First-principles data

When the point defect Cu_{Pt} (next to 4 Pd and 8 Pt) in intermetallic MoPt₆Pd (P4/mmm, no. 123) (1 in 24) is calculated with vdW-DF3-opt1, the substitutional energy is 0.20 eV.
When the neutral point defect Vac_{W} in vanadium tungsten silicide V₂WSi₆ (C222, no. 21) (36-atom cell, from the pure elements) is calculated with PET-OMat-S (machine-learned potential), the formation energy is 2.96 eV.
We ran r2SCAN on Ta substituting for Sc in Sc2Pd8Te (P4/mmm) (1 in 6) and found that its near-Fermi-level density of states (DOS, window half-width ≈ 0.4 eV) is 0.274 states/eV per atom.
When intermetallic Pd₄Au₄Ag (100) (I4/mmm, no. 139) (8.4 Å film) is calculated with HSE06, the calculated VBM–CBM gap is 0.00 eV.
When the neutral point defect V_{S} in Al₂SSe₂ (I4₁md, no. 109) (30-atom cell, from the pure elements) is calculated with PBEsol, the formation energy is 3.19 eV.
When the (100) surface plane of strontium cobalt platinum oxide Sr₂CoPtO₆ (I4/m, no. 87) (5.2 Å film) is calculated with PBEsol, the surface formation energy is 0.81 J/m^2.
We ran r2SCAN+SOC on intermetallic MoAl (100) (P4/nmm, no. 129) (8.0 Å film) and found that its calculated VBM–CBM gap is 0.00 eV.
When the indium iron phosphide In₇FeP₈ (P-4m2, no. 115) (far pair) is calculated with PBEsol (remark: doubtful: the cells may be in different spin or electronic states, so their differences needn't come from the stated change), the pair binding energy (negative = bound) is -0.091 eV.
We ran PBEsol on O substituting for C in TaMo4CN4 (P3m1) (1 in 4) and found that its near-Fermi-level density of states (DOS, window half-width ≈ 0.4 eV) is 0.437 states/eV per atom.
When the cesium potassium zinc antimonide Cs₂K₂ZnSb₂ (R-3m, no. 166) is calculated with LDA, the conduction-band effective mass is 0.23 mₑ.
When a neutral vanadium antisite on the phosphorus site in a sheet of VPO₅ (28-atom cell) is calculated with PBEsol, the electron affinity (EA) is 6.05 eV.
We ran LDA on Ag₄Y₄SeS₃Te₄ (Cm, no. 8) and found that its calculated VBM–CBM gap is 1.37 eV.
We ran r2SCAN on Nb6O (C2/m) and found that its lattice parameter along the a axis is 4.895 Å, its lattice parameter b is 9.675 Å and its c lattice constant is 4.886 Å.
When intermetallic Ti₂Ag (I4/mmm, no. 139) is calculated with PBEsol, the lattice parameter along the a axis is 2.891 Å and the c lattice constant is 11.91 Å. In experiments on it, a = 2.96, c = 11.85 Å (MoSi2 type (C11b), converted to the accepted unit cell).
We ran MACE-MPA-0 (machine-learned potential) on Hg3ZrSe2Br6 (P21/c) and found that its average volume per atom is 33.1 A^3/atom. As measured, it has a volume of 29.88 Å³/atom (diffraction).
We ran MACE-MPA-0 (machine-learned potential) on the (010) surface of Ba3Au4Cu2 (C2/m) (6.9 Å film) and found that its surface formation energy is 0.58 J/m^2.